Calculated properties

Ag2SbBS4 [Pmn21], neutral Sb vacancy, 32-atom cell | r2SCAN | mean radial shift ⟨Δr⟩ of the defect's first neighbours (negative if inward) -0.007 angstrom | maximum change in position of a host atom 0.749 angstrom
Mo<sub>2</sub>Se<sub>3</sub>Te [#160], neutral Mo vacancy (next to 6 Se), supercell size: 24 atoms | rev-vdW-DF2 (remark: doubtful: the moment doesn't fit the electron count, so bands are partly filled on this k-mesh) | net spin magnetisation per cell 1.458 Bohr magnetons | largest atomic spin magnetic moment 0.198 Bohr magnetons
corundum-type V2O3 [R-3c], Mg substituting for V, 6.25% Mg | AM05 | near-Fermi-level density of states (DOS, window half-width ≈ 0.4 eV) 0.789 states/eV per atom | DOS spin polarization near E<sub>F</sub> 47.07 % | net spin magnetisation per cell 20.75 Bohr magnetons | largest atomic spin magnetic moment 1.481 Bohr magnetons
S<sub>3</sub>SeTe<sub>2</sub>Zn<sub>6</sub> [#8], neutral Zn vacancy (site 3 of 6), 24-atom simulation cell, with respect to the elemental phases | WC (remark: doubtful: it includes the strain energy of another functional's geometry) | formation energy E<sub>f</sub> 2.84 eV
Cd6S5Se [Cm] | r2SCAN | ΔE<sub>f</sub> -0.79 eV per atom
Zr2PdS4 [I41/amd], B substituting for S, 1 in 16 | SOGGA (remark: doubtful: it includes the strain energy of another functional's geometry) | substitutional energy 4.39 eV
Hf3VAl2C2 [P3m1] | PBEsol | near-Fermi-level density of states (DOS, window half-width ≈ 0.4 eV) 0.445 states/eV per atom
AlRh<sub>2</sub>Ta [#123], (110)-oriented surface, t<sub>film</sub> = 8.1 Å | HSE03 | work function φ 4.60 eV
AlAsGeSr<sub>2</sub> [#11] | r2SCAN | ΔE<sub>f</sub> -0.85 eV per atom
Y2RhGa6 [P-3], neutral Rh-on-Y antisite, 27-atom cell | optB88-vdW | near-Fermi-level density of states (DOS, window half-width ≈ 0.4 eV) 0.479 states/eV per atom
BaLa<sub>2</sub>MgO<sub>5</sub> [#71], neutral O vacancy (6-fold site), supercell size: 45 atoms | r2SCAN | net spin magnetisation per cell 0.000 Bohr magnetons | largest atomic spin magnetic moment 0.000 Bohr magnetons
AgAuCaPd [#119], Cd replacing Au, 1 in every 8 substituted | HSE06 (remark: doubtful: it includes the strain energy of another functional's geometry) | substitutional energy 0.47 eV
Mn<sub>2</sub>Ti<sub>7</sub> [#12], (001)-oriented surface, t<sub>film</sub> = 17.9 Å | HSE06 (remark: doubtful: it includes the strain energy of another functional's geometry) | surface energy γ 2.07 J/m²
SSe<sub>5</sub>Zr<sub>3</sub> [#157] | HSEsol | calculated band gap 1.07 eV
Pt<sub>2</sub>SSe<sub>5</sub>Sn [#8] | r2SCAN+D3(BJ) | ΔE<sub>f</sub> -0.46 eV per atom
Ga<sub>3</sub>Rh<sub>4</sub>SnSr<sub>2</sub> [#115] | r2SCAN | lattice constant a 4.393 angstrom | length of lattice vector c 10.24 angstrom
HgPt, film with its surfaces parallel to the (110) planes, thickness ≈ 8 Å, Ag substituted for the outermost Hg | PBEsol | mean nearest-neighbor separation 2.761 angstrom | out-of-plane distance between the outermost atoms 6.333 angstrom | nearest-neighbour distance from a substitution site to the rest of the slab 2.865 angstrom
Cu<sub>2</sub>SeSiTe<sub>2</sub> [#36] | PBEsol (remark: without LO-TO splitting) | highest-frequency Γ mode without LO–TO splitting 359 cm-1
Nb6CoRh [Pm-3] | HISS | calculated band gap 0.00 eV
rutile GeO2 [P42/mnm], Pb substituting for Ge, 6.25% Pb | DD-r2SCANH+SOC | calculated maximum gap around the Fermi energy 4.628 eV | calculated E<sub>gap</sub> (HOMO-LUMO) 4.628 eV [measured: undoped GeO2 (rutile, P42/mnm): band gap 4.68 eV (10 K, optical absorption)]
CdS<sub>2</sub>Zn [#31], (110)-oriented surface, t<sub>film</sub> = 6.8 Å | PBEsol | calculated band gap 1.90 eV
tetragonal strontium molybdate, Ga replacing Mo, 1 in every 4 substituted | optB88-vdW | net spin magnetisation per cell 3 Bohr magnetons | largest atomic spin magnetic moment 0.655 Bohr magnetons
I<sub>3</sub>In<sub>2</sub>Na [#71], (001)-oriented surface, t<sub>film</sub> = 7.2 Å | TM | CBM depth below vacuum 3.47 eV
Co<sub>7</sub>Ti [#225] | GAM (remark: doubtful) | near-Fermi-level density of states (DOS, window half-width ≈ 0.4 eV) 1.077 states/eV per atom | DOS spin polarization near E<sub>F</sub> -75.98 % | largest atomic spin magnetic moment 1.973 Bohr magnetons
BaTiO3 [Amm2], Mg substituting for Ti, 1 in 8 | PBEsol (remark: doubtful) | net spin magnetisation per cell 0.236 Bohr magnetons | largest atomic spin magnetic moment 0.019 Bohr magnetons
AlTa<sub>6</sub>Ti<sub>8</sub> [#148], (0001)-oriented surface, t<sub>film</sub> = 11.2 Å | SG4 (remark: doubtful: it includes the strain energy of another functional's geometry) | surface energy γ 2.19 J/m²
Pb<sub>4</sub>SSe<sub>3</sub> [#12] | r2SCAN | closest atom–atom distance 3.011 angstrom
BiI<sub>2</sub>O<sub>2</sub>Y [#99], neutral I antisite on the Bi site, supercell size: 24 atoms | optB86b-vdW | calculated maximum gap around the Fermi energy 1.566 eV | calculated E<sub>gap</sub> (HOMO-LUMO) 0.788 eV
tantalum disulfide, Br replacing S in a sheet, 1 in every 24 substituted | r2SCAN | work function φ 5.32 eV
In<sub>2</sub>S<sub>2</sub>Se<sub>2</sub>Zn [#1], As replacing S (site 2 of 2), 1 in every 10 substituted | LDA (remark: doubtful: it includes the strain energy of another functional's geometry) | substitutional energy 2.17 eV
UO2F2 [R-3m], sheet, 3 layers | HSE06+D3(BJ) | calculated minimum vertical band gap 5.020 eV | directional harmonic mean hole mass ⟨1/m<sub>h</sub>*⟩⁻¹ 5.215 m₀
Mg<sub>2</sub>SrY [#123], (110)-oriented surface, t<sub>film</sub> = 5.6 Å | HSE06 | calculated band gap 0.00 eV